Computed values

PBE run on Hf3NbO8 (P-4m2), -2% biaxial strain in the (001) plane finished: atomic volume = 10.9 Å^3/atom
GFN1-xTB (tight binding) run on Al6P5As (R3) finished: atomic volume = 21.4 Å^3/atom
SevenNet-0 (machine-learned potential) run on Pb2ZrSnO6 (I4/m) finished: atomic volume = 14.3 Å^3/atom
MACE-MPA-0 (machine-learned potential) run on V4C (Pm-3m) finished: atomic volume = 12.6 Å^3/atom
r²SCAN run on MnAg (Pm-3m) (remark: not the ground state) finished: atomic volume = 16.7 Å^3/atom
PBE run on ordered Sr0.5Ca0.5TaO3 (P4/mmm) finished: atomic volume = 13.2 Å^3/atom
PET-OMat-S (machine-learned potential) run on TaNb2Ru9 (Cmmm), +0.8% biaxial strain in the (100) plane finished: atomic volume = 15.0 Å^3/atom
PBE run on LuGaAl2S6 (R3) finished: atomic volume = 19.5 Å^3/atom
PET-MAD-S 1.6 (machine-learned potential) run on HfP2S6 (Fdd2), -0.5% biaxial strain in the (001) plane finished: atomic volume = 27.3 Å^3/atom
PBEsol run on Fe2O3 (R-3c), -1.5% biaxial strain in the (0001) plane finished: atomic volume = 8.4 Å^3/atom [observed: unstrained Fe2O3 (C2/c): volume 10.07 Å³/atom (293 K, diffraction)]
PBEsol run on rock-salt CdTe (Fm-3m) finished: atomic volume = 27.1 Å^3/atom [observed: CdTe (F-43m): volume 34.01 Å³/atom (diffraction)]
MACE-MPA-0 (machine-learned potential) run on Nd2O2Te (P-3m1) finished: atomic volume = 21.4 Å^3/atom [observed: Nd2O2Te (I4/mmm): volume 20.75 Å³/atom (diffraction)]
rSCAN run on fcc La (Fm-3m) finished: atomic volume = 37.0 Å^3/atom [observed: volume 37.13 Å³/atom (diffraction)]
PBEsol run on ZnO (P42/mnm) finished: atomic volume = 12.4 Å^3/atom [observed: ZnO (P63mc): volume 11.90 Å³/atom (293 K, diffraction)]
LDA run on CuZnO2 (P-4m2), +1% biaxial strain in the (001) plane finished: atomic volume = 11.1 Å^3/atom
PBE run on Sr2MgIrO6 (Fm-3m) finished: atomic volume = 12.6 Å^3/atom
PBE+D3(BJ) run on HfNbSn2S8 (Cm), +0.5% biaxial strain in the (100) plane finished: atomic volume = 21.9 Å^3/atom
vdW-DF-C09 run on cubic ScPb2TaO6 (Fm-3m) finished: atomic volume = 13.4 Å^3/atom
PBEsol run on Zr2Ti2Hf3Si5 (C2), at 3 GPa finished: atomic volume = 16.8 Å^3/atom
LDA run on B4As3Sb (Cm), -2% biaxial strain in the (001) plane finished: atomic volume = 14.0 Å^3/atom
PBE+D3(BJ) run on ordered W0.5Mo0.5S2 (P-6m2), +1.5% biaxial strain in the (0001) plane finished: atomic volume = 17.8 Å^3/atom
r²SCAN run on Nb2AsP (Cc), -0.8% biaxial strain in the (001) plane finished: atomic volume = 16.6 Å^3/atom
PBE run on BaZrO3 (I4/m) finished: atomic volume = 17.9 Å^3/atom [observed: BaZrO3 (Pm-3m): volume 14.73 Å³/atom (diffraction)]
rigid-ion Morse (force field) run on Ba2ZrTiO6 (Pmm2), +0.8% uniaxial strain along [100] (remark: doubtful) finished: atomic volume = 13.9 Å^3/atom